Simulation summary

At the r2SCAN level, orthorhombic Ga₃Fe₁₂Ge (Imm2) (remark: doubtful: it includes the strain energy of another functional's geometry) shows an excess enthalpy over a mechanical mixture of P63/mmc Fe₃Ge and P63/mmc Fe₃Ga of -2.481 meV/atom.
According to PBEsol, the (010) facet of monoclinic TiPbO₃ (C2/m) (5.7 Å thin film) has an electron affinity of 2.90 eV.
At the HSE06 level, a neutral Ru antisite on the Al site in orthorhombic AlRuZr (Cmcm) (36 atoms/cell) shows a near-Fermi-level density of states (DOS, window half-width ≈ 0.4 eV) of 0.455 states/eV per atom.
At the PBEsol level, a Fe substitutional on Mo in tetragonal MoLa₂O₅ (I4/m) (1 out of 4) shows a substitution energy of 1.12 eV.
At the PBEsol level, a Fe substitutional on Si in chalcopyrite CdSiAs₂ (I-42d) (with 25% iron) (remark: doubtful: the moment doesn't fit the electron count, so bands are partly filled on this k-mesh) shows a net spin magnetic moment per cell of 2.385 μB and a maximum local spin moment of 2.010 μB.
At the PBEsol level, a neutral Al antisite on the Ir site (8-fold site) in tetragonal Al₄Ir₅Ta (P4/mmm) (relative to the pure elements, supercell of 40 atoms) shows an E_form of 2.37 eV.
At the SCAN+rVV10 level, a S substitutional on O (next to 2 Mn and 1 W) in orthorhombic WHfMn₂O₈ (Cmmm) (1 out of 16) (remark: not the ground state; doubtful: it includes the strain energy of another functional's geometry) shows a substitution energy of 3.71 eV.
At the r2SCAN level, trigonal CdAgLaP₂ (P3m1) shows a calculated largest eigenvalue gap in the neighborhood of the Fermi level of 0.971 eV and a calculated electronic gap between occupied and empty levels of 0.971 eV.
According to PBEsol, cubic V₁₂As₃P (Fm-3) has an average volume per atom of 12.6 Å3/atom.
According to PBEsol, hexagonal VTiC₂ (P6₃/mmc) (remark: without LO-TO splitting) has a highest optical phonon frequency at Γ of 677 cm⁻¹.
According to PBEsol, the (100) facet of tetragonal Li₄OBr₂ (I4/mmm) (7.8 Å thin film) has an electron affinity of 1.76 eV.
According to HSEsol, a Cr substitutional on W (4-fold site) in monoclinic W₃La₂O₁₂ (C2/c) (1 out of 6) has a calculated largest eigenvalue gap in the neighborhood of the Fermi level of 4.312 eV and a calculated electronic gap between occupied and empty levels of 4.312 eV.
At the PBEsol level, tetragonal NiAsO₄ (I4₁md) shows a magnetic moment of 0.16 μ_B/atom.
At the MACE-MPA-0 (machine-learned potential) level, SrCa2Pd2 (P4/mbm) shows an arithmetic mean of the Voigt and Reuss shear moduli of 17.57 GPa, an isotropic Young's modulus in the Voigt–Reuss–Hill (VRH) scheme of 45.18 GPa, a second-order elastic constant C11 of 59.50 GPa, a second-order elastic constant C12 of 24.72 GPa, a second-order elastic constant C13 of 25.75 GPa and a second-order elastic constant C33 of 46.57 GPa.
According to PBEsol, the neutral Cu vacancy (next to 8 Al and 3 Co) in trigonal Al₆Cu₂CoRu (P3m1) (30 atoms/cell) has a near-Fermi-level density of states (DOS, window half-width ≈ 0.4 eV) of 0.402 states/eV per atom.
At the HISS level, a Si substitutional on N (site 1 of 3) in orthorhombic CrMg₃N₄ (Pmn2₁) (with 6.25% silicon) (remark: doubtful) shows a calculated largest eigenvalue gap in the neighborhood of the Fermi level of 1.324 eV.
At the r2SCAN+D3(BJ) level, rhombohedral TiTlCs₂Cl₆ (R-3) shows a maximum local spin moment of 0.872 μB.
According to vdW-DF3-opt1, SnGeC5Si (I-4) (remark: doubtful: it includes the strain energy of another functional's geometry) has a formation energy per atom of 0.66 eV/atom.
At the SCAN+rVV10 level, the neutral Ni vacancy in trigonal Al₂ZnNi₂ (P-3m1) (relative to the pure elements, supercell of 30 atoms) (remark: doubtful: it includes the strain energy of another functional's geometry) shows an E_form of 1.69 eV.
According to HISS, the (100) facet of tetragonal Bi₂Sc₄O (I4/mmm) (6.4 Å thin film) has a calculated Eg of 0.00 eV.
According to r2SCAN, hexagonal Ti₅Zr (P-62m) has an a-axis lattice constant of 5.194 angstrom, a c lattice constant of 4.711 angstrom, a mass density of 4.986 g/cm³, an average nearest-neighbor distance of 2.910 angstrom and a shortest interatomic distance of 2.895 angstrom.
According to PBEsol, the (001) facet of cubic InRh₄Se₈ (F-43m) (10.5 Å thin film) has an E_surf of 0.41 J/m2.
At the PET-MAD-S 1.6 (machine-learned potential) level, an In substitutional on Zn (site 1 of 4) in orthorhombic Zn₇BeTe₈ (Amm2) (1 out of 14) shows a substitution energy of 0.57 eV.
At the RS-DDH level, a Ge substitutional on N (site 2 of 2) in beta-NaFeO2-type MgSiN₂ (1 out of 16) (remark: doubtful) shows a calculated largest eigenvalue gap in the neighborhood of the Fermi level of 2.019 eV. In experiments on undoped MgSiN2 (wurtzite-type superstructure, orthorhombic, Pna21), the band gap is 5.6 eV (powder, X-ray absorption and emission spectroscopy).